r2SCAN+rVV10 run on Zn3Rb2S4 (Ibam) finished: shear modulus G = 19 GPa, E-modulus = 49 GPa
r2SCAN run on ZrSi2O6 (P-31m) finished: shear modulus G = 151 GPa, E-modulus = 381 GPa
r2SCAN+rVV10 run on BiGeTe3 (R-3) finished: shear modulus G = 14 GPa, E-modulus = 35 GPa
r2SCAN+rVV10 run on Bi3Sn2Hf3Cs (P6/mmm) finished: shear modulus G = 20 GPa, E-modulus = 51 GPa
r2SCAN run on KBiTeO6 (P312) finished: shear modulus G = 24 GPa, E-modulus = 63 GPa
r2SCAN run on WBa3Rb5Sb3O16 (P1) finished: shear modulus G = 20 GPa, E-modulus = 52 GPa
r2SCAN run on BeZnS2 (P4_12_12) finished: shear modulus G = 34 GPa, E-modulus = 89 GPa
r2SCAN run on W8Hf (I4/mmm) finished: shear modulus G = 141 GPa, E-modulus = 362 GPa
r2SCAN run on Ti2Si (P6_3/mmc) finished: shear modulus G = 94 GPa, E-modulus = 233 GPa
r2SCAN run on CdSc16Ge11 (P-4) finished: shear modulus G = 48 GPa, E-modulus = 120 GPa
r2SCAN+rVV10 run on ZrAgCsS3 (Cmcm) finished: shear modulus G = 27 GPa, E-modulus = 66 GPa
r2SCAN+rVV10 run on InGa3Sb2As2 (C2) finished: shear modulus G = 36 GPa, E-modulus = 89 GPa
r2SCAN run on GaCu2 (P-62m) finished: shear modulus G = 51 GPa, E-modulus = 136 GPa
r2SCAN run on V57Te7 (Im-3m) finished: shear modulus G = 67 GPa, E-modulus = 180 GPa
r2SCAN+rVV10 run on InVRu2 (Fm-3m) finished: shear modulus G = 105 GPa, E-modulus = 275 GPa
r2SCAN run on TiAl2ZnN4 (Pc) finished: shear modulus G = 91 GPa, E-modulus = 236 GPa
r2SCAN run on MnRbN2 (Cmce) finished: shear modulus G = 20 GPa, E-modulus = 53 GPa
r2SCAN run on Ni2Mg7CaO10 (C2/m) finished: shear modulus G = 120 GPa, E-modulus = 289 GPa
PBEsol run on Y2Si2O7 (Pcca) finished: shear modulus G = 51 GPa, E-modulus = 134 GPa [expt.: Y2Si2O7 (C2/m): shear modulus 65 GPa; Y2Si2O7 (beta (type C), C2/m): Young's modulus 188 GPa (ceramic, 300 K, nanoindentation)]
r2SCAN run on Al3Nb12C8 (P6_3/mcm) finished: shear modulus G = 142 GPa, E-modulus = 348 GPa
r2SCAN run on La2ThScNi4 (Pmm2) finished: shear modulus G = 21 GPa, E-modulus = 56 GPa
r2SCAN run on Zr2ScGe3 (Cmcm) finished: shear modulus G = 65 GPa, E-modulus = 165 GPa
r2SCAN+U run on Ni8AlGe7Te8O48 (P312) finished: shear modulus G = 82 GPa, E-modulus = 211 GPa
r2SCAN+U+rVV10 run on triclinic VFeO4 finished: shear modulus G = 43 GPa, E-modulus = 112 GPa